First-principles data

Crystal; Symmetry; System; Theory; Remark; Mean atomic volume [Å³/atom]; lab value
SnTiSi2O7; C2; -; SevenNet-0 (machine-learned potential); -; 12.2; -
PbCd2S2Se; Cmc21; -; r²SCAN; -; 29.2; -
Bi3SbP4S4; P1; -; rVV10; -; 27.3; -
AgAuS; P21/m; +2% biaxial strain in the (100) plane; SevenNet-l3i5+D3(BJ) (machine-learned potential); -; 22.2; -
Zr2AlC MAX phase; -; -; HSE06; -; 17.2; -
CrMo3Ru2; R-3m; -2.4% biaxial strain in the (11-20) plane; vdW-DF2; -; 15.6; -
dhcp palladium; -; -0.8% uniaxial strain along [11-20]; HSE06; -; 15.1; unstrained Pd (Fm-3m): volume = 14.71 Å³/atom (diffraction)
LiVF6; C2/m; -; r²SCAN; -; 12.6; -
LaZrBiO6; P312; -; LDA; -; 14.7; -
FrAgCu2Se2; C2/m; -2% biaxial strain in the (010) plane; r²SCAN+D3(BJ); -; 30.2; -
TaSi5C4Ge2; P3m1; -; PBEsol; -; 13.4; -
elpasolite-type Cs2KAgF6; -; -; HSE06; -; 20.1; volume = 19.31 Å³/atom (diffraction)
BaGa2O4; Ama2; -; PBEsol+D3; -; 15.5; -
SrRhZn; P-6m2; -; mBEEF; -; 23.5; -
TaRh; P4/mmm; -; PET-OMat-S (machine-learned potential); -; 15.9; -
ordered In0.6Al0.4P0.8Sb0.2; Imm2; -; r²SCAN; -; 25.2; -
La3LuO6; P3m1; at 15 GPa; CHGNet 0.3.0 (machine-learned potential); -; 14.1; -
LaAuIn2Si; Imm2; -; MACE-MPA-0 (machine-learned potential); doubtful: it relaxed to a cell whose proportions differ from the given one's by over 8%; 23.6; -
zinc telluride; -; -1.6% uniaxial strain along [111]; bond-order (force field); -; 27.2; unstrained ZnTe (F-43m): volume = 28.22 Å³/atom (diffraction)
IrCu7; P4/mmm; -; PET-OMAD-S (machine-learned potential); -; 11.7; -
lead titanate; Imma; -; PBEsol; -; 12.0; PbTiO3 (P4mm): volume = 12.67 Å³/atom (158 K, diffraction)
ordered Ga0.25Al0.75P0.75Sb0.25; Cm; -; r²SCAN; -; 22.5; -
Mg3STe2; Imm2; -; MS1; -; 29.9; -
ScPd2Al3; P6/mmm; -; PET-OMat-S (machine-learned potential); -; 16.9; -